Calculated properties

N (space group P6₃/mmc), biaxially strained by +1% in the (0001) plane
functional: rev-vdW-DF2
remark: doubtful: two programs disagree under rev-vdW-DF2
volume: 22 Å³ per atom

silver indium selenide AgInSe₂ (space group R3̄m)
functional: SevenNet-l3i5 (machine-learned potential)
volume: 23 Å³ per atom
experimental value: AgInSe2 (I-42d): volume = 27.27 Å³/atom (diffraction)